Computed values

Al₂BN₄Sc in Amm2, No. 38, cell parameters taken from GaAl₂BN₄ / PBE+D3(BJ) / average nearest-neighbor distance 1.668 Å / mean distance between the scandium site and the 3 closest atoms 1.828 Å
AsFe₂Ga in P2₁, No. 4, biaxial ε_∥ = -1%, (001) plane / optB88-vdW / computed bandgap 0.0 eV
BiSeBr in Pnma, +1.6% uniaxial strain along [100], other dimensions held / HSE06@PBE / computed E_g (direct) 2.330 eV; vs expt.: BiSeBr (Pnma): smallest direct gap = 1.54 eV (film, room-temperature photoluminescence peak)
BrReSb in P-6m2, No. 187 / rVV10 / density 9.225 g cm⁻³ / average nearest-neighbor distance 2.752 Å / lattice constant a 3.294 Å / cell length c 14.86 Å / mean distance between the antimony site and the 3 closest atoms 2.782 Å
ordered In₀.₄Al₀.₆Sb in R3m, No. 160 / GGA-PBEsol / mean atomic volume 31 Å^3/atom
C₂InNb in P3m1, No. 156, 38% unlike-species pairs, P3m1 ordering / MACE-MPA-0 (machine-learned potential) / bulk modulus B_0 124 GPa
Mo₃S₃Se₅W in P3m1, No. 156, shear strain of +1.5% between the [0001] and [1-100] directions / GFN1-xTB (tight binding) (remark: doubtful: it relaxed to a cell whose proportions differ from the given one's by over 8%) / strain energy 0.110 meV per atom / shearing stress 0.129 GPa
As₄Mo₃Ta in Cmc2₁, No. 36 / GGA-PBE / mean atomic volume 17 Å^3/atom
OSn in Cmc2₁, No. 36, under 2 GPa pressure / HSE06@PBE / computed E_g (direct) 2.099 eV; vs expt.: OSn (P4/nmm) at ambient pressure: smallest direct gap = 2.5 eV
Mg₆S₅Te in P3m1, No. 156 / GGA-PBEsol (remark: doubtful) / mean high-frequency relative permittivity 4.489 / long-wavelength refractive index n_∞ averaged over polarisation directions 2.119
FeIn₂MnO₆ in R3, No. 146, cell parameters taken from Bi₂MnFeO₆ / GGA-PBE / magnetic moment 0.7 Bohr magnetons per atom
CdLi₂O₄Si in C2/m, No. 12 / HSE06@PBE / computed bandgap 3.9 eV
SrCdZnAs2 in P3m1, +1% biaxial strain in the (0001) plane / SevenNet-l3i5 (machine-learned potential) (remark: without LO-TO splitting) / highest-frequency Γ mode without LO–TO splitting 163 cm^-1
Fe₂GaP in P2₁, No. 4, biaxial ε_∥ = +1.5%, (001) plane / GGA-PBEsol / DOS within ~0.2 eV of E_F 0.790 states/eV per atom / spin polarization near E_F -64.56 % / largest local spin magnetic moment μ_spin 1.095 Bohr magnetons / strain energy 3.735 meV per atom / average in-plane stress (σ_xx + σ_yy)/2 (tensile > 0) 3.782 GPa
VCr2N3 in P-6m2 / SevenNet-0 (machine-learned potential) / C44 89.91 GPa / Poisson's ratio (Voigt–Reuss–Hill average) 0.368 / speed of sound (longitudinal, polycrystalline) 8.783 km s⁻¹ / transverse sound velocity v_t of the polycrystalline aggregate 4.014 km s⁻¹ / Debye temperature from elastic constants 660.8 K
Mn2CuAgIn8 in P422 / MACE-MPA-0 (machine-learned potential) / lowest ω_opt(Γ) (< 0 if imaginary) 40.87 cm^-1
AgCu2 in P-3m1 / GGA-PBEsol / mean atomic volume 13 Å^3/atom
tetragonal PbTiO3 in P4mm, -1.5% uniaxial strain along [001] / GGA-PBE (remark: doubtful: it relaxed to a cell whose proportions differ from the given one's by over 8%) / hole effective mass (harmonic mean over directions) 0.573 m_e / strain energy 0.302 meV per atom / axial stress under uniaxial loading (tensile positive) -0.447 GPa
ordered InTe₀.₅S₀.₅ in Ima2, No. 46, under 1 GPa pressure / GGA-PBEsol / mean atomic volume 27 Å^3/atom
IO₄Rb in F-43m, No. 216, under 3 GPa pressure / GGA-PBE (remark: doubtful) / average nearest-neighbor distance 2.075 Å
ordered W₀.₇₅Mo₀.₂₅Se₂ in Imm2, No. 44, under uniaxial strain of +1.5% in the [001] direction / GFN1-xTB (tight binding) / hole effective mass (harmonic mean over directions) 1.263 m_e
Rb2PtC2 in P-3m1 / PET-OMat-S (machine-learned potential) / enthalpy of formation -0.1 eV/atom
marcasite-type RuSb₂ / GGA-PBEsol / mean atomic volume 21 Å^3/atom; vs expt.: volume = 21.05 Å³/atom (diffraction)
fluorite-type CoSi2 in Fm-3m, -1% uniaxial strain along [111] / GGA-PBE / computed bandgap 0.0 eV
N₃W₂Zr in I4/mmm, No. 139 / r²SCAN / mean atomic volume 11 Å^3/atom
Pb4SSe3 in Pmmm / vdW-DF-C09 / computed bandgap 0.3 eV
wurtzite BN, under uniaxial strain of -3% in the [0001] direction / LDA (remark: without LO-TO splitting) / highest-frequency Γ mode without LO–TO splitting 1164 cm^-1; vs expt.: unstrained BN (hexagonal, AA' stacking, P63/mmc): highest zone-centre phonon = 1366 cm⁻¹ (Raman spectroscopy)
Heusler Co₂GaMn in Fm-3m, No. 225, under uniaxial strain of -1.5% in the [110] direction / GGA-PBE / DOS within ~0.2 eV of E_F 0.580 states/eV per atom / Fermi velocity averaged over the Fermi surface 1.937 10⁵ m/s / spin polarization near E_F 68.94 % / largest local spin magnetic moment μ_spin 2.733 Bohr magnetons / strain energy 1.810 meV per atom / axial stress under uniaxial loading (tensile positive) -3.382 GPa; vs expt.: unstrained Co2GaMn (L21, Fm-3m): ordered moment = 3 μB (for Mn)
ordered Ga₀.₅Al₀.₅N in Pm, No. 6 / LDA / mean atomic volume 11 Å^3/atom
NbReSTe₃ in P3m1, No. 156 / r2SCAN+rVV10 / computed bandgap 0.0 eV
As₂BaMn₂ in I4/mmm, No. 139, ε_biax = +3% in the (110) plane, all other strains zero / GGA-PBEsol / magnetic moment 0.0 Bohr magnetons per atom
AlAsGa₃P₃ in Amm2, No. 38, under uniaxial strain of -2.4% in the [100] direction / PET-OMAD-S+D3(BJ) (machine-learned potential) / mean atomic volume 20 Å^3/atom